Simulation summary

| compound | symmetry | method | remark | estimated energy of Ce³⁺'s 5d-4f emission [eV] |
|---|---|---|---|---|
| GdBrF2 | R-3m | an estimate of Ce³⁺'s light (r2SCAN+U ΔSCF and a learned potential's force constants, scaled to measurement) | - | 4.25 |
| K3GdI3Br3 | R3 | an estimate of Ce³⁺'s light (r2SCAN+U ΔSCF and a learned potential's force constants, scaled to measurement) | - | 3.33 |
| Ca3Se2Cl2 | R-3m | an estimate of Ce³⁺'s light (PBEsol ΔSCF and a learned potential's force constants, scaled to measurement) | - | 2.69 |
| yttrium hafnate pyrochlore | - | an estimate of Ce³⁺'s light (PBEsol ΔSCF and a learned potential's force constants, scaled to measurement) | - | 3.28 |
| KNa2GdBr6 | R3 | an estimate of Ce³⁺'s light (r2SCAN+U ΔSCF and a learned potential's force constants, scaled to measurement) | - | 3.44 |
| gadolinium pyrosilicate (Gd2Si2O7) | P21/c | an estimate of Ce³⁺'s light (r2SCAN+U ΔSCF and a learned potential's force constants, scaled to measurement) | - | 3.16 |
| Sr2AlO3F | P4/nmm | an estimate of Ce³⁺'s light (r2SCAN+U ΔSCF and a learned potential's force constants, scaled to measurement) | - | 3.26 |
| Lu2O3 | Pnma | an estimate of Ce³⁺'s light (r2SCAN+U ΔSCF and a learned potential's force constants, scaled to measurement) | in a strongly distorted host | 2.12 |